How well do first-principles methods describe C4H7N5O (P-1)?

Volume: calculated: r²SCAN+rVV10 8.34 Å³/atom | measured: 8.73 Å³/atom (100 K, diffraction)